First-principles data

According to r²SCAN+rVV10, minyulite (KAl2(PO4)2(OH)·4H2O) has a largest phonon frequency in the Brillouin zone of 3802 cm^-1, a highest long-wavelength LO phonon frequency ω_LO of 3802 cm^-1, a mean vibrational frequency of 894 cm^-1, a Debye characteristic temperature from the first moment of the phonon spectrum of 1715 K, a largest phonon band gap of 1536 cm^-1 and a ZPVE of 166.2 meV atom⁻¹.
At the r²SCAN level, Na2WTe4O12 (No. 15) shows a largest phonon frequency in the Brillouin zone of 925 cm^-1, a highest long-wavelength LO phonon frequency ω_LO of 925 cm^-1, a mean vibrational frequency of 332 cm^-1, a Debye characteristic temperature from the first moment of the phonon spectrum of 637 K, a largest phonon band gap of 58 cm^-1 and a ZPVE of 61.7 meV atom⁻¹.
According to r²SCAN+U, the manganese tantalum oxide Mn2Ta2O7 (No. 12) has a largest phonon frequency in the Brillouin zone of 984 cm^-1, a highest long-wavelength LO phonon frequency ω_LO of 984 cm^-1, a mean vibrational frequency of 341 cm^-1, a Debye characteristic temperature from the first moment of the phonon spectrum of 653 K, a largest phonon band gap of 130 cm^-1 and a ZPVE of 63.3 meV atom⁻¹.
According to r²SCAN+rVV10, CoCrSe2 (Pmm2) (remark: may be too low, without LO-TO splitting) has a largest phonon frequency in the Brillouin zone of 294 cm^-1.
At the r²SCAN level, LiTa3O8 (P21/c) shows a largest phonon frequency in the Brillouin zone of 928 cm^-1, a highest long-wavelength LO phonon frequency ω_LO of 927 cm^-1, a mean vibrational frequency of 378 cm^-1, a Debye characteristic temperature from the first moment of the phonon spectrum of 726 K, a largest phonon band gap of 98 cm^-1 and a ZPVE of 70.4 meV atom⁻¹.
According to r²SCAN+U, FePtSbO6 (No. 163) has a largest phonon frequency in the Brillouin zone of 695 cm^-1, a mean vibrational frequency of 398 cm^-1, a Debye characteristic temperature from the first moment of the phonon spectrum of 763 K, a largest phonon band gap of 80 cm^-1, a ZPVE of 74.0 meV atom⁻¹ and a specific heat at constant volume at 298 K of 0.347 J/g·K.
According to r²SCAN, the hafnium gallium carbide Hf3GaC (No. 63) has a largest phonon frequency in the Brillouin zone of 597 cm^-1, a mean vibrational frequency of 222 cm^-1, a Debye characteristic temperature from the first moment of the phonon spectrum of 425 K, a largest phonon band gap of 300 cm^-1, a ZPVE of 41.2 meV atom⁻¹ and a specific heat at constant volume at 298 K of 0.178 J/g·K.
At the r²SCAN level, Ca3N2 (Ia-3) shows a largest phonon frequency in the Brillouin zone of 518 cm^-1, a highest long-wavelength LO phonon frequency ω_LO of 518 cm^-1, a mean vibrational frequency of 273 cm^-1, a Debye characteristic temperature from the first moment of the phonon spectrum of 523 K, a largest phonon band gap of 0 cm^-1 and a ZPVE of 50.7 meV atom⁻¹.
At the r²SCAN level, LaPd2Ge2 (I4/mmm) shows a largest phonon frequency in the Brillouin zone of 225 cm^-1, a mean vibrational frequency of 125 cm^-1, a Debye characteristic temperature from the first moment of the phonon spectrum of 240 K, a largest phonon band gap of 25 cm^-1, a ZPVE of 23.2 meV atom⁻¹ and a specific heat at constant volume at 298 K of 0.242 J/g·K. When it is measured, the Debye temperature is 283 K (ThCr2Si2-type tetragonal, calorimetric, heat capacity).
According to r²SCAN, α′-Ag3In has a largest phonon frequency in the Brillouin zone of 157 cm^-1, a mean vibrational frequency of 95 cm^-1, a Debye characteristic temperature from the first moment of the phonon spectrum of 182 K, a largest phonon band gap of 0 cm^-1, a ZPVE of 17.6 meV atom⁻¹ and a specific heat at constant volume at 298 K of 0.223 J/g·K.
According to r²SCAN+rVV10, the barium phosphide BaP15 (No. 2) has a largest phonon frequency in the Brillouin zone of 473 cm^-1, a mean vibrational frequency of 265 cm^-1, a Debye characteristic temperature from the first moment of the phonon spectrum of 508 K, a largest phonon band gap of 20 cm^-1, a ZPVE of 49.3 meV atom⁻¹ and a specific heat at constant volume at 298 K of 0.565 J/g·K.
According to r²SCAN, La(H2PO2)3 (No. 2) has a largest phonon frequency in the Brillouin zone of 2483 cm^-1, a highest long-wavelength LO phonon frequency ω_LO of 2483 cm^-1, a mean vibrational frequency of 796 cm^-1, a Debye characteristic temperature from the first moment of the phonon spectrum of 1528 K, a largest phonon band gap of 1181 cm^-1 and a ZPVE of 148.1 meV atom⁻¹.
According to r²SCAN+rVV10, the sodium praseodymium telluride NaPrTe2 (No. 227) has a largest phonon frequency in the Brillouin zone of 177 cm^-1, a highest long-wavelength LO phonon frequency ω_LO of 177 cm^-1, a mean vibrational frequency of 103 cm^-1, a Debye characteristic temperature from the first moment of the phonon spectrum of 197 K, a largest phonon band gap of 0 cm^-1 and a ZPVE of 19.1 meV atom⁻¹.
According to r²SCAN, the erbium sulfide Er2S3 (No. 62) has a largest phonon frequency in the Brillouin zone of 350 cm^-1, a mean vibrational frequency of 190 cm^-1, a Debye characteristic temperature from the first moment of the phonon spectrum of 365 K, a largest phonon band gap of 14 cm^-1, a ZPVE of 35.4 meV atom⁻¹ and a specific heat at constant volume at 298 K of 0.267 J/g·K.
At the r²SCAN level, BaGaTaO5 (C2/c) shows a largest phonon frequency in the Brillouin zone of 901 cm^-1, a mean vibrational frequency of 340 cm^-1, a Debye characteristic temperature from the first moment of the phonon spectrum of 653 K, a largest phonon band gap of 74 cm^-1, a ZPVE of 63.3 meV atom⁻¹ and a specific heat at constant volume at 298 K of 0.332 J/g·K.
According to r²SCAN, the copper manganese chromium selenide Cu2MnCr3Se8 (No. 166) has a largest phonon frequency in the Brillouin zone of 286 cm^-1, a mean vibrational frequency of 171 cm^-1, a Debye characteristic temperature from the first moment of the phonon spectrum of 327 K, a largest phonon band gap of 0 cm^-1, a ZPVE of 31.7 meV atom⁻¹ and a specific heat at constant volume at 298 K of 0.338 J/g·K.
According to r²SCAN+rVV10, YAgP2Se6 (No. 163) has a largest phonon frequency in the Brillouin zone of 470 cm^-1, a mean vibrational frequency of 175 cm^-1, a Debye characteristic temperature from the first moment of the phonon spectrum of 335 K, a largest phonon band gap of 122 cm^-1, a ZPVE of 32.5 meV atom⁻¹ and a specific heat at constant volume at 298 K of 0.312 J/g·K.
At the r²SCAN level, ordered GaAs0.75P0.25 (No. 215) shows a largest phonon frequency in the Brillouin zone of 357 cm^-1, a highest long-wavelength LO phonon frequency ω_LO of 355 cm^-1, a mean vibrational frequency of 198 cm^-1, a Debye characteristic temperature from the first moment of the phonon spectrum of 381 K, a largest phonon band gap of 60 cm^-1 and a ZPVE of 36.9 meV atom⁻¹.
According to r²SCAN+rVV10, CrPSe3S (No. 12) has a largest phonon frequency in the Brillouin zone of 487 cm^-1, a highest long-wavelength LO phonon frequency ω_LO of 479 cm^-1, a mean vibrational frequency of 216 cm^-1, a Debye characteristic temperature from the first moment of the phonon spectrum of 414 K, a largest phonon band gap of 118 cm^-1 and a ZPVE of 40.1 meV atom⁻¹.
At the r²SCAN level, the barium platinum rhodium oxide BaPtRhO6 (No. 149) (remark: may be too low, without LO-TO splitting) shows a largest phonon frequency in the Brillouin zone of 647 cm^-1.
According to r²SCAN, the barium silver fluoride BaAg2F8 (No. 82) has a largest phonon frequency in the Brillouin zone of 642 cm^-1, a highest long-wavelength LO phonon frequency ω_LO of 637 cm^-1, a mean vibrational frequency of 249 cm^-1, a Debye characteristic temperature from the first moment of the phonon spectrum of 477 K, a largest phonon band gap of 191 cm^-1 and a ZPVE of 46.2 meV atom⁻¹.
At the r²SCAN+rVV10 level, the barium magnesium bismuth antimonide BaMg2BiSb (No. 156) shows a largest phonon frequency in the Brillouin zone of 262 cm^-1, a highest long-wavelength LO phonon frequency ω_LO of 256 cm^-1, a mean vibrational frequency of 133 cm^-1, a Debye characteristic temperature from the first moment of the phonon spectrum of 256 K, a largest phonon band gap of 51 cm^-1 and a ZPVE of 24.8 meV atom⁻¹.
According to r²SCAN+U, the magnesium nickel vanadium oxide Mg30NiVO32 (No. 123) has a largest phonon frequency in the Brillouin zone of 697 cm^-1, a highest long-wavelength LO phonon frequency ω_LO of 695 cm^-1, a mean vibrational frequency of 397 cm^-1, a Debye characteristic temperature from the first moment of the phonon spectrum of 762 K, a largest phonon band gap of 0 cm^-1 and a ZPVE of 73.9 meV atom⁻¹.
At the r²SCAN level, Zn2Si2AsP3 (C2) shows a largest phonon frequency in the Brillouin zone of 505 cm^-1, a highest long-wavelength LO phonon frequency ω_LO of 505 cm^-1, a mean vibrational frequency of 270 cm^-1, a Debye characteristic temperature from the first moment of the phonon spectrum of 517 K, a largest phonon band gap of 58 cm^-1 and a ZPVE of 50.1 meV atom⁻¹.